Calculated properties

AlNiLa3 (P42/mnm) was studied in r2SCAN, where its nearest-neighbour Ni–Ni distance equals 2.56 Å, its La–Ni nearest-neighbor distance equals 2.64 Å and its Ni–Al nearest-neighbor distance equals 2.81 Å. CuCoScSi2 (I-4m2) was studied in r2SCAN, where its unscreened plasma frequency equals 4.34 eV, its √⟨v_F²⟩ equals 5.81 ×10⁵ m/s, its product of electrical resistivity ρ and carrier mean free path λ equals 16.5 ×10⁻¹⁶ Ω m², its minimum plasma energy ħω_p equals 3.99 eV, its largest principal value of ω_p equals 4.96 eV and its best-axis ρλ equals 12.9 ×10⁻¹⁶ Ω m². Experimentally, Pd3Fe (atomically ordered cubic (Cu3Au type), Pm-3m) has a bulk modulus of 188 GPa (single crystal, high-pressure single-crystal neutron diffraction). Pd3Fe (Pmmn) was studied in r2SCAN, where its K_0 equals 184 GPa. Ba7AuSb2O2 (I4/mmm) was studied in r²SCAN+rVV10, where its E_form equals -1.61 eV atom⁻¹. Within r2SCAN, GaLa4C (Cmc21) is found to have a net magnetic moment μ of 0.04 μ_B/atom. Within r2SCAN, AlAg2Ba (R-3m) is found to have a hyperbolic bandwidth of 0.00 eV and a mean interband ε″ (800–2500 nm) of 20. Within r2SCAN, Ga4PtPd3La2 (P-4m2) is found to have an optical reflectivity R at 450 nm of 45 %, an optical reflectivity R at 550 nm of 58 %, an optical reflectivity R at 633 nm of 61 % and an optical reflectivity R at 650 nm of 62 %. Within r2SCAN, Li8P2S (Immm) is found to have an electron effective mass m* of 0.47 m_0. Within r2SCAN, ZnLi2S2 (P3m1) is found to have an energy separation between the two highest valence bands of 0.04 eV. Within r2SCAN, YbMgSi (Pnma) is found to have a stiffness matrix element C44 of 48.8 GPa, a stiffness matrix element C55 of 44.1 GPa and a stiffness matrix element C66 of 57.2 GPa. AuZr3C2 (P63/mmc) was studied in r2SCAN, where its Zr–C nearest-neighbor distance equals 2.28 Å and its Zr–Au nearest-neighbor distance equals 2.95 Å. Within r2SCAN, Au3Pd2Ba3 (Cmcm) is found to have a free-carrier plasma energy without interband screening of 2.45 eV, a smallest principal value of unscreened ħω_p of 1.94 eV, a lowest volume plasmon energy E_p of 8.08 eV, a total solar absorptance of an opaque surface of 54 %, a visible transmittance T_vis at a film thickness of 10 nm of 43 % and a hyperbolic bandwidth of 0.00 eV.